First-principles data

Calculations on a 2D sheet of NaSbSeTe (uniaxial strain ε_xx = +2.4%, x ∥ shortest lattice vector) with rev-vdW-DF2 yield an ionization potential (IP) of 5.08 eV.
With DFT-PBE, we obtain for a 2D sheet of ordered TaSe₁.₅S₀.₅ a lowest Γ-point phonon frequency excluding acoustic modes (imaginary reported as negative) of 83.43 cm⁻¹.
When TaNO (C2/m) is measured, a = 12.931, b = 3.874, c = 6.698 Å (powder X-ray diffraction, on the paper's own axes). With DFT-r2SCAN, we obtain for TaNO (C2/m, monoclinic) (ε_biax = +1.6% in the (001) plane) a lattice parameter a of 13.30 angstrom, a b of 3.926 angstrom, a lattice constant c of 6.688 angstrom, a ρ_calc of 8.443 g/cm³, a mean nearest-neighbour (NN) spacing of 1.959 angstrom and a distance from oxygen to the closest atom in its first coordination shell of 1.916 angstrom.
With DFT-r2SCAN, we obtain for MnCoPd₂ (Pmmm, orthorhombic) a magnetic moment per atom of 1.68 μB per atom.
Calculations on ordered W₀.₂₅Mo₀.₇₅O₃ (Pm, monoclinic) (sheared by +3.6% between the [100] and [001] axes) with rev-vdW-DF2 yield an energy relative to the unstrained structure of 1.993 meV atom⁻¹ and a shear stress of 1.379 GPa.
With PBE+D3(BJ), we obtain for WZrS₄ (P6̄m2, hexagonal) (ε_biax = -1.5% in the (0001) plane) a strain along the (0001) plane normal of 0.419 %.
With DFT-r2SCAN, we obtain for Pb₃TiZr₂O₉ (Cmmm, orthorhombic) (under 12 GPa) a lattice parameter a of 5.678 angstrom, a b of 17.12 angstrom, a lattice constant c of 3.990 angstrom, a ρ_calc of 8.531 g/cm³ and a mean nearest-neighbour (NN) spacing of 2.088 angstrom.
Calculations on NbGa3 (I4/mmm) with DFT (LDA) yield a lowest Γ-point phonon frequency excluding acoustic modes (imaginary reported as negative) of 95.80 cm⁻¹.
Experiment gives Ru (P63/mmc) a volume of 13.55 Å³/atom (diffraction). With DFT-PBEsol, we obtain for Ru (Fm3̄m, cubic) a mean atomic volume of 13.4 Å3/atom.
Experiment gives unstrained C (graphite, P63/mmc) a band gap of 0.0 eV (0 K). Calculations on graphite (C) (P63/mmc) (+3% biaxial strain in the (0001) plane) with vdW-DF yield a calculated band gap of 0.00 eV.
With DFT (LDA), we obtain for ordered Hf₀.₂₅Ti₀.₂₅Zr₀.₅O₂ (P4̄2m, tetragonal) (-3% uniaxial strain parallel to [001]) a calculated band gap of 3.30 eV.
Calculations on AlInGa₄As₆ (Cm, monoclinic) (ε_biax = +3.6% in the (001) plane) with DFT-PBEsol yield a longest Al–X distance (X = first-shell neighbor) of 2.545 angstrom and a strain along the (001) plane normal of -1.694 %.
Experimentally, CoFe (Pm-3m) has a volume of 11.66 Å³/atom (diffraction). With EAM (force field), we obtain for CoFe (R3̄m, rhombohedral) a mean atomic volume of 11.3 Å3/atom.
Calculations on CoI₂ (P3̄m1, trigonal) with r2SCAN+rVV10 yield an electronic DOS in a window of about ±0.2 eV centered on the Fermi energy of 2.221 states/eV per atom, an average v_F of 0.831 10⁵ m/s, a spin polarization near the Fermi level of -65.21 % and a largest single-site spin moment (m_max) of 2.327 Bohr magnetons.
With RPBE, we obtain for ZrVMoSi₆ (P2, monoclinic) (ε_biax = +0.8% in the (001) plane) an electronic DOS in a window of about ±0.2 eV centered on the Fermi energy of 0.373 states/eV per atom.
With GFN1-xTB (tight binding), we obtain for ordered WS₁.₅Se₀.₅ (P3m1, trigonal) (+3% uniaxial strain parallel to [112̄0]) a hole effective mass (harmonic mean over directions) of 0.665 m₀, an energy relative to the unstrained structure of 8.590 meV atom⁻¹ and a uniaxial stress (tension positive) of 5.064 GPa.
Calculations on PbZnSSe (P6̄m2, hexagonal) with r2SCAN+rVV10 (remark: doubtful) yield an electronic DOS in a window of about ±0.2 eV centered on the Fermi energy of 0.275 states/eV per atom.
Calculations on Ge₄N₄OS (Cm, monoclinic) (ε_biax = -1% in the (001) plane) with DFT (LDA) yield a lattice parameter a of 5.648 angstrom, a b of 9.747 angstrom, a lattice constant c of 5.085 angstrom, a ρ_calc of 4.682 g/cm³, a mean nearest-neighbour (NN) spacing of 1.834 angstrom and a distance from nitrogen to the closest atom in its first coordination shell of 1.816 angstrom.
With HSE06@PBE, we obtain for ordered In₀.₅Ga₀.₅S (Pm, monoclinic) a calculated band gap of 1.80 eV.
Calculations on Si₂CGe (P3m1, trigonal) with CHGNet 0.3.0 (machine-learned potential) yield a mean atomic volume of 14.6 Å3/atom.
With rigid-ion Morse (force field), we obtain for Ba2ZrSnO6 (P4/mmm) (-1.2% biaxial strain in the (001) plane) an energy relative to the unstrained structure of 4.898 meV atom⁻¹ and an average in-plane stress (tensile positive) of -4.668 GPa.
With DFT-PBEsol, we obtain for MnFe (Pm3̄m, cubic) a magnetic moment per atom of 1.56 μB per atom.
Calculations on FeCoB₂ (P2₁/m, monoclinic) with DFT-PBE yield a lattice parameter a of 3.960 angstrom, a b of 3.009 angstrom, a lattice constant c of 5.273 angstrom, a ρ_calc of 7.211 g/cm³, a mean nearest-neighbour (NN) spacing of 1.959 angstrom and a β angle of the conventional unit cell of 90.72 degrees.
With SevenNet-0 (machine-learned potential), we obtain for MoB-type WB (-3% axial strain along [110] at fixed cross-section) an energy relative to the unstrained structure of 11.08 meV atom⁻¹ and a uniaxial stress (tension positive) of -11.71 GPa.